Calculated properties

Pb2MgSeTe2 in I4/mmm by HISS => calculated direct gap E_g,dir 1.663 eV
2H-copper aluminum dioxide in P6_3/mmc, biaxial ε_∥ = +0.5%, (10-10) plane by hybrid DFT (HSE06) => calculated direct gap E_g,dir 3.975 eV, strain energy 0.669 meV per atom, average in-plane normal stress (+ tensile, − compressive) 2.327 GPa
Sn3GeSi10 in R3m by r2SCAN-L => calculated direct gap E_g,dir 0.269 eV
TlAu2BiCl6 in R-3 by DD-r2SCANH => calculated direct gap E_g,dir 4.133 eV
MgZnO2 in P3m1 by PBE0@PBE => calculated direct gap E_g,dir 4.357 eV [measured: MgZnO2 (alloy, P63mc): band gap = 4.5 eV (film)]
Mg2PbZn2Te5 in I-4m2, cell parameters taken from Mg2CdZn2Te5 by hybrid DFT (HSE06) => calculated direct gap E_g,dir 2.164 eV
BiNbO4 in C2/c, +0.75% biaxial strain in the (010) plane by DFT (r2SCAN) => calculated direct gap E_g,dir 3.068 eV [measured: unstrained BiNbO4 (P-1): band gap = 3.36 eV (powder, diffuse reflectance)]
GST-124 in R3m, uniaxial [11-20] strain of +2.4% by hybrid DFT (HSE06) => calculated direct gap E_g,dir 0.397 eV